DFT results

| Compound | Space group | System | Method | Remark | Result | observed |
|---|---|---|---|---|---|---|
| PdAu$_{4}$Cu$_{3}$Sn$_{4}$ | C2/m, monoclinic | - | PET-OMAD-S (machine-learned potential) | without LO-TO splitting | top zone-centre optical mode 194 cm-1 | - |
| YPbPS | P4/mmm, tetragonal | -1.5% biaxial strain in the (001) plane | PW91 | - | elastic strain energy 7.213 meV/atom; average in-plane stress (tensile positive) -3.159 GPa | - |
| Sc$_{2}$InGaO$_{6}$ | P-3m1, trigonal | +1.6% biaxial strain in the (0001) plane, other dimensions held | PBEsol | - | average nearest-neighbor distance 2.078 Å; shortest bond length from O to its first coordination sphere 1.971 Å; largest O–ligand distance in the first coordination shell 2.232 Å | - |
| β-tin selenide | Cmcm, orthorhombic | - | LAK | - | electron band mass 0.21 m_0 | - |
| Ga-jadeite (NaGaSi$_{2}$O$_{6}$) | - | - | PET-OMAD-S (machine-learned potential) | - | V/N 10.6 Å³ per atom | volume = 10.43 Å³/atom (295 K, diffraction) |
| HfZrN$_{2}$Br$_{2}$ | - | ultrathin sheet | r2SCAN | - | computed E$_{g}$ 2.14 eV | - |
| W$_{3}$Mo$_{2}$Si$_{10}$ | C2/m, monoclinic | +2% uniaxial strain along [010] | PBEsol | - | V/N 13.5 Å³ per atom | - |
| MgSn5O6 | Pm | - | TPSS | - | electron band mass 0.45 m_0 | - |
| PtWSe$_{4}$ | P2/m, monoclinic | - | r2SCAN+rVV10 | - | density of states within about 0.2 eV of the Fermi energy 0.508 states/eV per atom | - |
| Co$_{2}$Pd$_{3}$Si$_{10}$ | I4/mmm, tetragonal | - | r2SCAN+rVV10 | - | V/N 14.3 Å³ per atom | - |
| In$_{2}$AlAs$_{3}$ | Cm, monoclinic | Cm order | PBEsol | doubtful: the gap is so narrow that the bands may be crossed or inverted | computed E$_{g}$ 0.04 eV | - |
| tetragonal perovskite lead titanate | - | - | GW (G₀W₀@PBEsol) | - | computed smallest direct gap 4.447 eV | - |
| paraelectric lithium niobate | - | - | PBE | without LO-TO splitting | top zone-centre optical mode 849 cm-1 | LiNbO3 (R-3): highest zone-centre phonon = 738 cm⁻¹ (powder, Raman scattering) |
| Pt$_{2}$Ni$_{2}$SiGe$_{3}$ | Pm, monoclinic | +3.6% uniaxial strain along [010], other dimensions held | PBE | - | average nearest-neighbor distance 2.438 Å; shortest bond length from Si to its first coordination sphere 2.354 Å; largest Si–ligand distance in the first coordination shell 3.012 Å | - |
| Ru$_{2}$CoNi | Fm-3m, cubic | at 6 GPa | LDA | - | V/N 11.5 Å³ per atom | - |
| Ti$_{2}$NbMoSi$_{8}$ | Pmm2, orthorhombic | - | PET-OMat-S (machine-learned potential) | - | frequency of the lowest Γ-point optical mode (negative values denote imaginary frequencies) 55.88 cm-1 | - |